Simulation summary

Task: estimate the PET-OMAD-S (machine-learned potential) result for Y2ZnGe3 (P-6m2).
Answer: G_VRH 35.52 GPa, Young's modulus E in the Hill approximation 92.64 GPa, Poisson's ratio (Voigt–Reuss–Hill average) 0.304, isotropic aggregate VP 4.458 km/s, polycrystalline transverse sound velocity 2.365 km/s and θD from elastic constants 289.4 K

Q: What does HSE06 hybrid DFT give for MgCu2SiS3Se (Cm) (remark: without LO-TO splitting)?
A: The highest Γ-point phonon frequency is 508 cm^-1.

Q: What does EAM (force field) give for the Ta-Co compound TaCo₃ (I4/mmm)?
A: The cell volume per atom is 12 Å³/atom.
In experiments on TaCo3 (Pm-3m), the volume is 12.36 Å³/atom (diffraction).

Task: estimate the r2SCAN meta-GGA result for ZnCs₄AsP (R3m).
Answer: electron effective mass m* 0.30 m0

Q: What does PBE0 give for ZnCdSi₂As₄ (I-4) (+1% biaxial strain in the (100) plane) (remark: without LO-TO splitting)?
A: The highest Γ-point phonon frequency is 398 cm^-1.

Q: What does DFT (PBEsol) give for lutetium thallium telluride (LuTlTe₂) (R-3m)?
A: The computed minimum direct band gap is 1.253 eV.

Q: What does DFT (PBEsol) give for InAlS3 (R3c) (-4.5% uniaxial strain along [0001])?
A: The total energy per atom referenced to zero strain is 13.94 meV per atom and the uniaxial stress (tension positive) is -5.046 GPa.

Task: estimate the DFT (PBEsol) result for CuNbGe (I4/mmm).
Answer: bulk modulus B0 182 GPa

Task: estimate the r²SCAN+SOC result for VWN (Imma).
Answer: formation enthalpy -0.6 eV per atom

Q: What does r²SCAN+SOC give for indium gold arsenide (InAuAs₂) (P2/m)?
A: The cell volume per atom is 22 Å³/atom.

Task: estimate the r2SCAN meta-GGA result for beryllium mercury telluride (BeHg₃Te₄) (P-4m2) (remark: without LO-TO splitting).
Answer: highest Γ-point phonon frequency 412 cm^-1

Task: estimate the PET-MAD-S 1.6 (machine-learned potential) result for Zr3TiV4Ge4 (I4mm).
Answer: formation enthalpy -0.7 eV per atom

Task: estimate the DFT (PBEsol) result for the Ir-Tl compound Ir₅Tl (Cmmm).
Answer: lowest zone-center optical phonon frequency (negative if imaginary) 73.12 cm^-1

Q: What does AM05 give for platinum indium germanide (Pt₅InGe) (P4/mmm)?
A: The formation enthalpy is -0.4 eV per atom.

Q: What does r2SCAN meta-GGA give for the Sr-Pt-Cu compound Sr₂PtCu₃ (R-3m)?
A: The DOS near EF (about ±0.2 eV) is 0.479 states/eV per atom, the direction-averaged Drude plasma frequency is 3.141 eV, the unscreened plasma energy in the basal plane is 2.763 eV, the bare c-axis plasma frequency ωp,c is 3.786 eV, the mean ρ0 × λ over crystal directions is 22.64 10⁻¹⁶ Ω m² and the basal-plane resistivity scaling figure of merit (ρ0λ) is 27.22 10⁻¹⁶ Ω m².

Task: estimate the r2SCAN meta-GGA result for sodium peroxide (NaO) (P6₃/mmc) (at 4.5 GPa).
Answer: cell volume per atom 11 Å³/atom
Experiment gives NaO (P-62m) at ambient pressure a volume of 12.48 Å³/atom (diffraction).